Calculated properties

CdZnSn2O6 (R3), +0.75% uniaxial strain along [0001] | DFT (PBEsol) | mean atomic volume: 12.1 Å3/atom
hexagonal chromium nitride (CrN) (P-6m2), fixed MoN cell | TPSS | net spin moment: 0.46 μB per atom
α-cristobalite germanium dioxide | DFT (PBEsol) | mean atomic volume: 14.9 Å3/atom [observed: GeO2 (P42/mnm): volume = 9.26 Å³/atom (diffraction)]
SbBP2 (P-3m1) | r2SCAN+rVV10 | computed energy gap: 0.00 eV